Calculated properties

Tl2Pd2US4 in C2/m, monoclinic
functional: DFT-r2SCAN
ΔH_f: -0.9 eV/atom

Na2TaPN4 in I-4, tetragonal
functional: DFT-r2SCAN
ΔH_f: -0.9 eV/atom

Ni4Rh3B4 in Immm, orthorhombic
functional: DFT-r2SCAN
ΔH_f: -0.2 eV/atom

SmRh2 in Fd-3m, cubic
functional: DFT-r2SCAN
ΔH_f: -0.8 eV/atom
experimental value: formation enthalpy -0.679 eV per atom (by direct synthesis calorimetry)

Sr2Ga5Ge3 in P-4m2, tetragonal
functional: DFT-r2SCAN
ΔH_f: -0.4 eV/atom

Cr2Mn3Al in P4/mmm, tetragonal
functional: DFT-r2SCAN
ΔH_f: -0.1 eV/atom

Hf6TaSn in Pm-3, cubic
functional: DFT-r2SCAN
ΔH_f: -0.1 eV/atom

Y8IrGa2 in C2/m
functional: DFT-r2SCAN
ΔH_f: -0.4 eV/atom